DFT results

1. ordered InTe0.5Se0.25S0.25, 2D sheet, +0.75% uniaxial strain along a shortest lattice vector: DFT (PBE) computed VBM–CBM gap 0.99 eV
2. HgPt2Te3 (No. 164), -3% biaxial strain in the (0001) plane: DFT (PBEsol) atomic volume 23.6 Å³/atom
3. Sc2CaSnO6 (R3): DFT (PBE) effective mass of electrons 0.58 m_e
4. SbOBr3 (No. 12): r2SCAN+D3(BJ) average nearest-neighbor distance at the 3-coordinate Sb site 2.081 Å
5. AlGa2PAs2 (No. 156), +0.75% biaxial strain in the (11-20) plane: GW (G₀W₀@PBE) computed VBM–CBM gap 1.45 eV
6. LiOH (P4/nmm), +2% biaxial strain in the (001) plane: PBE+D3(BJ) effective mass of electrons 0.67 m_e
7. ordered AlAs0.5Sb0.5 (No. 160): DFT (PBEsol) effective mass of electrons 0.10 m_e
8. ordered Zr0.25Ti0.75N (No. 12), +1% biaxial strain in the (010) plane: MACE-MPA-0 (machine-learned potential) strain energy 2.739 meV/atom, direction-averaged in-plane stress σip (positive for tension) 4.198 GPa
9. GeBi2Se2Te2 (I-4m2): r2SCAN meta-GGA heat of formation -0.11 eV/atom
10. SnFeNa (No. 194): SevenNet-0 (machine-learned potential) (remark: not the ground state) K0 43 GPa
11. NbHfN2 (No. 187): DFT (PBE) atomic volume 11.2 Å³/atom
12. rock-salt niobium(IV) carbide (No. 225): DFT (PBE) mean density of states in a window of roughly ±0.2 eV centred on EF 0.372 states/eV per atom, Fermi velocity averaged over the Fermi surface 8.018 10⁵ m/s, modulus of rigidity (Hill average) 202.0 GPa, modulus of elasticity (Hill average) 495.5 GPa, C11 663.7 GPa, C12 121.0 GPa; vs experiment: shear modulus = 167 GPa (average shear modulus), Young's modulus = 580 GPa, C11 = 620 GPa (rock salt, single crystal), C12 = 200 GPa (rock salt, single crystal)
13. AlCu (R-3m), +0.8% biaxial strain in the (10-10) plane: EAM (force field) strain energy 1.076 meV/atom, direction-averaged in-plane stress σip (positive for tension) 1.633 GPa
14. AlGa2P2Sb (No. 119): DFT (PBE) mh* (harmonic average over directions) 0.147 m_e
15. O3-type sodium thiochromite (No. 166): DFT (PBE) (remark: without LO-TO splitting) ω_max(Γ) 319 cm⁻¹
16. tetragonal rutile stannic oxide, -0.8% biaxial strain in the (001) plane: DFT-LDA (remark: without LO-TO splitting) ω_max(Γ) 763 cm⁻¹; vs experiment: unstrained SnO2 (rutile, P42/mnm): highest zone-centre phonon = 779.5 cm⁻¹ (powder, 80 K, Raman spectroscopy)